DFT results

scheelite SrWO4 (I4_1/a), using the r²SCAN-relaxed structure by evGW0 → theoretical minimum direct band gap 7.44 eV
2H-WSe2 (P63/mmc) by optB86b-vdW → theoretical minimum direct band gap 1.52 eV [experiment: smallest direct gap = 1.69 eV (0 K, reflectance of the A exciton)]
monoclinic La2O2(SO4) (C2/c) by revTPSS → theoretical minimum direct band gap 5.13 eV [experiment: band gap = 5.3 eV (monoclinic)]
rhombohedral Li2WO4 (R-3) by PBE0 → theoretical minimum direct band gap 7.73 eV
monoclinic NiP2, using the r²SCAN-relaxed structure by B3LYP → theoretical minimum direct band gap 1.90 eV [experiment: optical gap = 0.73 eV (298 K)]
shcherbinaite (V2O5) by vdW-DF2 → theoretical minimum direct band gap 2.05 eV [experiment: smallest direct gap = 2.3 eV (powder, diffuse reflectance)]
Dy2O3 (Ia-3) by r2SCAN0 (remark: 4f levels left out) → theoretical minimum direct band gap 6.58 eV [experiment: band gap = 5.0 eV]
monoclinic RbBa2P5O15 (Pc) by HSE → theoretical minimum direct band gap 7.13 eV
LBO (LiB3O5) (Pna2_1) by B3LYP → theoretical minimum direct band gap 8.55 eV [experiment: band gap = 7.78 eV (298 K, direct)]
cubic CoSb3 (Im-3) by PBE0 → theoretical minimum direct band gap 1.33 eV [experiment: band gap = 0.2 eV (skutterudite, approximate value)]
cubic Ag2MoO4 by HSE06+D3 (remark: D3 may have made this false) → theoretical minimum direct band gap 3.66 eV [experiment: optical gap = 3.38 eV (the highest of five samples, the lowest being 3.30 eV, at an unstated temperature, by diffuse reflectance, on a powder)]
rhombohedral AgBiP2Se6 (R-3), using the r2SCAN-rVV10 relaxed structure by QSGW → theoretical minimum direct band gap 2.53 eV [experiment: smallest direct gap = 1.67 eV (at 20 K, by thermoreflectance, on a thin flake)]
chalcopyrite LiGaTe2 (I-42d), using the r2SCAN-rVV10 relaxed structure by DD-RSH-CAM with spin-orbit coupling → theoretical minimum direct band gap 2.85 eV [experiment: band gap = 2.31 eV (chalcopyrite)]
orthorhombic I (Cmce) by HSE → theoretical minimum direct band gap 2.08 eV [experiment: band gap = 1.35 eV (electrical and photoconductivity measurements)]
Zn2MoO4(SeO3) (P21) by PBE0 → theoretical minimum direct band gap 6.14 eV
tetragonal K3NaSn3Se8 (P4/nbm) by r2SCAN0 → theoretical minimum direct band gap 3.44 eV
rock-salt NaCl (Fm-3m) by revTPSS → theoretical minimum direct band gap 5.38 eV [experiment: band gap = 9.1 eV]
Mg3Sb2 (P-3m1) by r2SCANh → theoretical minimum direct band gap 2.16 eV
trigonal Mn2ZnAs2 (P-3m1), using the r²SCAN-relaxed structure by G0W0 from HSE06 → theoretical minimum direct band gap 1.36 eV
C40 CrSi2 (P6222) by HSE06+D3 → theoretical minimum direct band gap 1.67 eV [experiment: smallest direct gap = 0.67 eV (optical absorption)]
powellite (CaMoO4), using the r²SCAN-relaxed structure by B3LYP → theoretical minimum direct band gap 5.21 eV [experiment: band gap = 4.5 eV (tetragonal scheelite, single crystal, optical absorption)]
spinel Tm2CdS4, using the r²SCAN-relaxed structure by LC-ωPBE (remark: 4f levels left out) → theoretical minimum direct band gap 7.00 eV [experiment: optical gap = 2.4 eV (spinel, approximate, optical absorption)]
BaSn2S5 (Pccn) by PBE+D3 → theoretical minimum direct band gap 1.59 eV
Ba3Tb2P4S16 (Pbcn), on the r2SCAN structure by PBE0 (remark: 4f levels left out) → theoretical minimum direct band gap 4.13 eV
YSAG (Y3Sc2Al3O12), using the r²SCAN-relaxed structure by G0W0 from HSE06 → theoretical minimum direct band gap 7.49 eV [experiment: band gap = 6.0 eV (garnet, 298 K)]
wurtzite MgTe by HSE06+D3 → theoretical minimum direct band gap 3.56 eV [experiment: band gap = 3.49 eV (β, wurtzite, direct)]
wolframite InNbO4 by GGA-PBEsol → theoretical minimum direct band gap 3.40 eV
chalcopyrite AgGaSe2 (I-42d) by r2SCAN+rVV10 → theoretical minimum direct band gap 0.84 eV [experiment: band gap = 1.7 eV (optical absorption edge)]
geikielite (MgTiO3) (R-3) by PBE0 → theoretical minimum direct band gap 6.17 eV [experiment: band gap = 3.7 eV (298 K)]
cubic Rb2TeBr6, using the r2SCAN-rVV10 relaxed structure by CAM-B3LYP → theoretical minimum direct band gap 5.18 eV
cubic Cs2SnBr6, using the r2SCAN-rVV10 relaxed structure by HSE → theoretical minimum direct band gap 2.36 eV
orthorhombic LaFeO3 (Pnma) by revPBE+D3 → theoretical minimum direct band gap 0.76 eV